Calculated properties

NO2 (Im-3) (at 1 GPa) was studied in HSE06+D3 (remark: without LO-TO splitting), where its highest-frequency Γ mode without LO–TO splitting equals 1941 cm^-1. Experimentally, NO2 (Im-3) at ambient pressure has a highest zone-centre phonon of 1724 cm⁻¹ (Raman).
ZrTi3Mo6Cr2 (R3m) was studied in MACE-MPA-0 (machine-learned potential) (remark: without LO-TO splitting), where its highest-frequency Γ mode without LO–TO splitting equals 250 cm^-1.
Nb3Au (Pm-3n) was studied in DFT (r2SCAN) (remark: without LO-TO splitting), where its highest-frequency Γ mode without LO–TO splitting equals 215 cm^-1.
H4NiO2Br2 (C2/m, #12) was studied in DFT (r2SCAN) (remark: without LO-TO splitting), where its highest-frequency Γ mode without LO–TO splitting equals 3638 cm^-1.
Within DFT-PBEsol, ordered In0.5Al0.25Ga0.25Se (P1, #1) (+1.6% biaxial strain parallel to (001)) (remark: without LO-TO splitting) is found to have a highest-frequency Γ mode without LO–TO splitting of 365 cm^-1.
Within hybrid DFT (HSE06), the silver copper indium telluride AgCuIn2Te4 (I-4, #82) (under an applied pressure of 2 GPa) (remark: without LO-TO splitting) is found to have a highest-frequency Γ mode without LO–TO splitting of 183 cm^-1.
Zr2PbGeS6Se2 (Cm) was studied in r2SCAN+D3(BJ) (remark: without LO-TO splitting), where its highest-frequency Γ mode without LO–TO splitting equals 532 cm^-1.
beta1-trinickel silicide (uniaxial strain ε = +1% along [110]) was studied in HSE03 (remark: without LO-TO splitting), where its highest-frequency Γ mode without LO–TO splitting equals 331 cm^-1.
Within PET-MAD-S 1.6 (machine-learned potential), ordered Ba0.75Sr0.25GaSi (P-6m2, #187) (remark: without LO-TO splitting) is found to have a highest-frequency Γ mode without LO–TO splitting of 355 cm^-1.
Within PET-OMAD-S (machine-learned potential), AuHf4GeC2 (P-6m2, #187) (remark: without LO-TO splitting) is found to have a highest-frequency Γ mode without LO–TO splitting of 584 cm^-1.
rocksaline MoMgN2 was studied in PET-OMAD-S (machine-learned potential) (remark: without LO-TO splitting), where its highest-frequency Γ mode without LO–TO splitting equals 792 cm^-1.
Within hybrid DFT (HSE06), A15 AuV3 (-0.8% biaxial strain parallel to (110)) (remark: without LO-TO splitting) is found to have a highest-frequency Γ mode without LO–TO splitting of 283 cm^-1.
Within SG4, luzonite-type In0.25Ga0.75P (remark: without LO-TO splitting) is found to have a highest-frequency Γ mode without LO–TO splitting of 357 cm^-1.
Within DFT (r2SCAN), ordered Mg0.2Zn0.8Se (I-4m2, #119) (-4.5% biaxial strain parallel to (001), zero out-of-plane strain) (remark: without LO-TO splitting) is found to have a highest-frequency Γ mode without LO–TO splitting of 385 cm^-1.
Within hybrid DFT (HSE06), intermetallic Ni2Al (I4/mcm, #140) (under an applied pressure of 8 GPa) (remark: without LO-TO splitting) is found to have a highest-frequency Γ mode without LO–TO splitting of 560 cm^-1.
Within PET-OMAD-S (machine-learned potential), the yttrium gold copper silicide YAuCuSi2 (I-4m2, #119) (remark: without LO-TO splitting) is found to have a highest-frequency Γ mode without LO–TO splitting of 480 cm^-1.